First-principles data

Compound; Symmetry; Case; measured; Functional; Remark; Result
monoclinic Hf4PdCd(100) slab; C2/m, #12; thickness t = 11.8 Å; -; PBE; -; density of states N(E) averaged over approximately EF ± 0.2 eV 1.394 states/eV per atom
rutile germanium(IV) oxide(001) slab; -; thickness t = 5.8 Å; bulk GeO2 (rutile, P42/mnm): band gap 4.68 eV (10 K, optical absorption); PBEsol; -; calculated bandgap 2.22 eV
body-centered cubic columbium(110) slab; -; thickness t = 14.0 Å; work function 4.63 eV ((110) face); PBEsol; -; work function φ 4.63 eV
hexagonal CoFe(11-20) slab; P-6m2, #187; thickness t = 7.5 Å; -; PBEsol; "not the ground state; doubtful: it includes the strain energy of another functional's geometry"; γ_surf 2.58 J/m²
trigonal Si2CGe; P3m1, #156; neutral antisite Si on the Ge sublattice (site 1 of 2), 32-atom cell, μi = μi(pure element); -; PET-OMat-S (machine-learned potential); -; defect formation energy -0.32 eV
monoclinic AuCu2AsSe3S; Cm, #8; -; -; LDA; -; density of states N(E) averaged over approximately EF ± 0.4 eV 0.539 states/eV per atom
α-titanous chloride; R-3, #148; two-dimensional structure, thickness 1 layer; -; r2SCAN+rVV10; -; ionization potential (IP) 5.57 eV
trigonal Zr3CN2(10-10) slab; P-3m1, #164; thickness t = 8.5 Å; -; PBEsol; -; work function φ 3.62 eV
orthorhombic LaBi2(110) slab; Cmce, #64; thickness t = 9.2 Å; -; PBEsol; -; work function φ 3.52 eV
hexagonal Ni2Si (dinickel silicide); P-62m, #189; -; Ni2Si (anti-PbCl2 type, low-temperature form, Pnma): formation enthalpy -132 kJ/mol (298 K); LDA; doubtful: it includes the strain energy of another functional's geometry; E_f -0.62 eV/atom
tetragonal BaPtSi3(100) slab; I4mm, #107; thickness t = 6.6 Å; -; r2SCAN; doubtful; density of states N(E) averaged over approximately EF ± 0.2 eV 0.487 states/eV per atom
diamond-cubic germanium(110) slab; -; slab thickness 4.0 Å, H-passivated; -; BLYP; -; ionization potential (IP) 4.69 eV
chalcopyrite MgSiN2; I-42d; neutral N interstitial, 32-atom cell, from the pure elements; -; r2SCAN; -; defect formation energy 4.26 eV
rhombohedral Sc2AlGaO6; R3, #146; -; -; PBEsol; -; "ρ 4.544 g/cm3; ⟨dNN⟩ 1.957 Å; length of lattice vector a 5.103 Å; c-axis lattice parameter 13.74 Å; average distance between Al and its 6 nearest neighbours 1.944 Å; average distance between Ga and its 6 nearest neighbours 2.037 Å"
tetragonal BaSrSi4; I-4m2, #119; -; -; PBE+D3(BJ); -; density of states N(E) averaged over approximately EF ± 0.2 eV 0.294 states/eV per atom
cubic B4P3N; P-43m, #215; -; -; revPBE; doubtful: it includes the strain energy of another functional's geometry; ΔH_mix relative to BN (F-43m) and BP (F-43m) 341.3 meV per atom